Simulation summary

[MS1] Mg2GeO4 in Cmc21: V/N = 9.4 Å³/atom; vs experiment: Mg2GeO4 (Fd-3m): volume = 10.01 Å³/atom (diffraction)
[PET-OMat-S (machine-learned potential)] AgCu2SbTe4 in I-42m, at 4 GPa: V/N = 28.1 Å³/atom
[DFT-PBEsol] Y2Sc2As3S in Cmmm: V/N = 21.3 Å³/atom
[HISS] Nb2Mn in I4/mcm: V/N = 17.5 Å³/atom